r2SCAN meta-GGA gives BaNiF6 [R-3m, No. 166] (+1% uniaxial strain along [1-100]) a lattice constant c of 6.956 Å, a density of 4.756 g/cm³, a mean distance to the nearest neighbour of 1.904 Å, a shortest distance from F to its first shell of neighbours of 1.777 Å, a longest distance from F to its first shell of neighbours of 1.777 Å and a mean transverse strain of -0.261 %. r2SCAN meta-GGA gives Hf2ScN [P63/mmc, No. 194] (-2.4% uniaxial strain along [11-20]) a lattice constant c of 15.72 Å, a density of 9.904 g/cm³, a mean distance to the nearest neighbour of 2.468 Å, a shortest distance from Sc to its first shell of neighbours of 3.151 Å, a longest distance from Sc to its first shell of neighbours of 3.237 Å and a mean transverse strain of 0.544 %. Measurements on unstrained CuInTe2 (I-42d) find a = 6.184, c = 12.371 Å (X-ray diffraction). Measurements on unstrained CuInTe2 (chalcopyrite, I-42d) find a density of 6.1 g/cm³. r2SCAN meta-GGA gives chalcopyrite CuInTe2 (-1% uniaxial strain along [100]) a lattice constant c of 12.53 Å, a density of 5.951 g/cm³, a mean distance to the nearest neighbour of 2.643 Å, a shortest distance from Cu to its first shell of neighbours of 2.583 Å, a longest distance from Cu to its first shell of neighbours of 2.583 Å and a mean transverse strain of 0.378 %. r2SCAN meta-GGA gives ScRhPt2 [P4/mmm, No. 123] (+2% uniaxial strain along [100]) a lattice constant c of 3.971 Å, a density of 14.41 g/cm³, a mean distance to the nearest neighbour of 2.783 Å, a shortest distance from Pt to its first shell of neighbours of 2.783 Å, a longest distance from Pt to its first shell of neighbours of 2.820 Å and a mean transverse strain of -0.636 %. r2SCAN meta-GGA gives Cs2KRbCa4Sb4 [I4mm, No. 107] (-0.5% uniaxial strain along [100]) a lattice constant c of 17.27 Å, a density of 3.423 g/cm³, a mean distance to the nearest neighbour of 3.386 Å, a shortest distance from Ca to its first shell of neighbours of 3.161 Å, a longest distance from Ca to its first shell of neighbours of 3.179 Å and a mean transverse strain of 0.119 %. r²SCAN+D3(BJ) gives PtSSe [P3m1, No. 156] (remark: doubtful: two programs disagree under rVV10) a lattice constant c of 20.68 Å. r2SCAN meta-GGA predicts that PbSn4SeTe4 [I4mm] (+2% biaxial strain in the (100) plane) has a lattice constant c of 32.70 Å, a density of 6.347 g/cm³, a mean distance to the nearest neighbour of 2.970 Å, a shortest distance from Te to its first shell of neighbours of 2.982 Å, a longest distance from Te to its first shell of neighbours of 3.743 Å and a strain normal to the (100) plane of -1.269 %. r2SCAN meta-GGA gives RbLaIn2Cl6 [R3, No. 146] (+0.8% biaxial strain in the (10-10) plane) a lattice constant c of 19.32 Å, a density of 3.064 g/cm³, a mean distance to the nearest neighbour of 2.895 Å, a shortest distance from La to its first shell of neighbours of 2.778 Å, a longest distance from La to its first shell of neighbours of 2.832 Å and a strain normal to the (10-10) plane of -1.075 %. HSE06 hybrid DFT predicts that Pb4SSe2Te [R3m, No. 160] (-1.5% biaxial strain in the (11-20) plane) has a lattice constant c of 42.36 Å, a density of 8.124 g/cm³, a mean distance to the nearest neighbour of 3.024 Å, a shortest distance from S to its first shell of neighbours of 2.952 Å, a longest distance from S to its first shell of neighbours of 3.016 Å and a strain normal to the (11-20) plane of 1.116 %. r2SCAN meta-GGA predicts that Pd5Sn7 [I4mm] (-4.5% uniaxial strain along [100]) has a lattice constant c of 6.739 Å, a density of 9.045 g/cm³, a mean distance to the nearest neighbour of 2.661 Å, a shortest distance from Pd to its first shell of neighbours of 2.560 Å, a longest distance from Pd to its first shell of neighbours of 3.240 Å and a mean transverse strain of 1.781 %. DFT (PBEsol) predicts that SnGe7 [I-42m] (remark: doubtful: the k-mesh, or the interpolation on it, may be too coarse) has a lattice constant c of 5.796 Å. r2SCAN meta-GGA gives ordered Hf0.5Ti0.5O2 [I-4m2, No. 119] (remark: doubtful: two programs disagree under PBEsol) a lattice constant c of 10.08 Å. HSE06 hybrid DFT gives SrLu2S2H4 [I4/mmm, No. 139] (+1% uniaxial strain along [100]) a lattice constant c of 18.79 Å, a density of 6.340 g/cm³, a mean distance to the nearest neighbour of 2.447 Å, a shortest distance from Sr to its first shell of neighbours of 2.402 Å, a longest distance from Sr to its first shell of neighbours of 2.416 Å and a mean transverse strain of -0.211 %. DFT (PBEsol) gives CsInZrF6 [C2, No. 5] (remark: doubtful) a lattice constant c of 5.764 Å. HSE06+D3 gives TeSe2 [R-3m] (+1.5% uniaxial strain along [1-100]) a lattice constant c of 19.03 Å, a density of 5.574 g/cm³, a mean distance to the nearest neighbour of 2.792 Å, a shortest distance from Te to its first shell of neighbours of 2.792 Å, a longest distance from Te to its first shell of neighbours of 2.799 Å and a mean transverse strain of -0.392 %. r2SCAN meta-GGA gives Pb4ZnS3Se2 [I4mm] (remark: doubtful) a lattice constant c of 29.57 Å. HSE06 hybrid DFT gives Sc2SbAsO6 [R3m, No. 160] (-0.8% biaxial strain in the (10-10) plane) a lattice constant c of 15.05 Å, a density of 4.362 g/cm³, a mean distance to the nearest neighbour of 1.922 Å, a shortest distance from Sb to its first shell of neighbours of 1.987 Å, a longest distance from Sb to its first shell of neighbours of 1.987 Å and a strain normal to the (10-10) plane of 0.655 %. When unstrained BaO2 (tetragonal, I4/mmm) is measured, the density is 5.43 g/cm³. DFT (PBEsol) predicts that BaO2 [Cmcm] (-3.6% uniaxial strain along [010]) has a lattice constant c of 5.161 Å, a density of 4.788 g/cm³, a mean distance to the nearest neighbour of 1.850 Å, a shortest distance from O to its first shell of neighbours of 1.474 Å and a longest distance from O to its first shell of neighbours of 1.474 Å. Experimentally, unstrained La3CuSnSe7 (hexagonal, P63) has a = 10.721, c = 6.277 Å and a density of 6.1208 g/cm³ (calculated from X-ray cell). r2SCAN meta-GGA gives La3CuSnSe7 [P63] (-3% uniaxial strain along [11-20]) a lattice constant c of 6.577 Å, a density of 5.990 g/cm³, a mean distance to the nearest neighbour of 2.576 Å, a shortest distance from Sn to its first shell of neighbours of 2.513 Å, a longest distance from Sn to its first shell of neighbours of 2.545 Å and a mean transverse strain of 1.356 %. HSE06 hybrid DFT gives SrAg2PbCl6 [R-3, No. 148] (+1.5% uniaxial strain along [1-100]) a lattice constant c of 20.16 Å, a density of 3.983 g/cm³, a mean distance to the nearest neighbour of 2.707 Å, a shortest distance from Cl to its first shell of neighbours of 2.649 Å, a longest distance from Cl to its first shell of neighbours of 3.099 Å and a mean transverse strain of -0.614 %. DFT (PBEsol) gives MgLaMn2Al [F222, No. 22] (remark: doubtful) a lattice constant c of 10.28 Å. r2SCAN meta-GGA predicts that Nb2Ni [I4/mcm, No. 140] (+1.6% biaxial strain in the (100) plane) has a lattice constant c of 4.934 Å, a density of 8.563 g/cm³, a mean distance to the nearest neighbour of 2.572 Å, a shortest distance from Ni to its first shell of neighbours of 2.467 Å, a longest distance from Ni to its first shell of neighbours of 2.659 Å and a strain normal to the (100) plane of -1.709 %. HSE06 hybrid DFT gives Hg2Mg2Se3Te [P-4m2, No. 115] (-1.6% biaxial strain in the (100) plane) a lattice constant c of 11.94 Å, a density of 5.882 g/cm³, a mean distance to the nearest neighbour of 2.628 Å, a shortest distance from Hg to its first shell of neighbours of 2.674 Å, a longest distance from Hg to its first shell of neighbours of 2.790 Å and a strain normal to the (100) plane of 1.508 %. r2SCAN meta-GGA predicts that CaCuNiGa2 [I-4m2, No. 119] (remark: doubtful: two programs disagree under PBEsol) has a lattice constant c of 9.893 Å. rVV10 predicts that Ge5SnS5Te [P3m1, No. 156] has a lattice constant c of 23.47 Å, a density of 4.260 g/cm³, a mean distance to the nearest neighbour of 2.625 Å, a shortest distance from Sn to its first shell of neighbours of 2.939 Å and a longest distance from Sn to its first shell of neighbours of 2.939 Å. HSE06 hybrid DFT predicts that Pb3SnTi2O9 [P4mm] (remark: doubtful: two programs disagree under PBEsol) has a lattice constant c of 14.17 Å. r2SCAN meta-GGA predicts that Ba2BeN2 [I4/mmm, No. 139] (-1.5% uniaxial strain along [100]) has a lattice constant c of 12.19 Å, a density of 5.105 g/cm³, a mean distance to the nearest neighbour of 2.013 Å, a shortest distance from N to its first shell of neighbours of 1.542 Å, a longest distance from N to its first shell of neighbours of 1.542 Å and a mean transverse strain of 0.334 %. r2SCAN meta-GGA predicts that Mg2Y3Sc [P4/mmm, No. 123] (+1.5% uniaxial strain along [100]) has a lattice constant c of 12.08 Å, a density of 3.515 g/cm³, a mean distance to the nearest neighbour of 3.323 Å, a shortest distance from Y to its first shell of neighbours of 3.314 Å, a longest distance from Y to its first shell of neighbours of 4.125 Å and a mean transverse strain of -0.570 %. When unstrained Ta2GaC (P63/mmc) is measured, c = 13.57 Å (X-ray diffraction) and the density is 13.05 g/cm³ (theoretical density from lattice parameters). r2SCAN meta-GGA gives Ta2GaC MAX phase [P63/mmc, No. 194] (-1.2% uniaxial strain along [1-100]) a lattice constant c of 13.61 Å, a density of 13.07 g/cm³, a mean distance to the nearest neighbour of 2.326 Å, a shortest distance from Ta to its first shell of neighbours of 2.167 Å, a longest distance from Ta to its first shell of neighbours of 2.177 Å and a mean transverse strain of 0.356 %. Experimentally, unstrained Sn (tetragonal, I41/amd) has a = 5.832, c = 3.182 Å (powder, 298 K, X-ray diffraction). Experimentally, unstrained Sn (β (white), I41/amd) has a density of 7.31 g/cm³ (293 K). r2SCAN meta-GGA gives beta-Sn (-0.8% biaxial strain in the (100) plane) a lattice constant c of 3.179 Å, a density of 7.208 g/cm³, a mean distance to the nearest neighbour of 3.039 Å, a shortest distance from Sn to its first shell of neighbours of 3.039 Å, a longest distance from Sn to its first shell of neighbours of 3.179 Å and a strain normal to the (100) plane of 0.794 %. r²SCAN+D3(BJ) predicts that Na2PtI6 [R-3, No. 148] (-3% uniaxial strain along [11-20]) has a lattice constant c of 19.19 Å, a density of 5.359 g/cm³, a mean distance to the nearest neighbour of 2.792 Å, a shortest distance from Na to its first shell of neighbours of 3.112 Å, a longest distance from Na to its first shell of neighbours of 3.193 Å and a mean transverse strain of 0.972 %. r2SCAN meta-GGA predicts that Zn3Al [R-3m, No. 166] (remark: doubtful: two programs disagree under PBEsol) has a lattice constant c of 25.95 Å.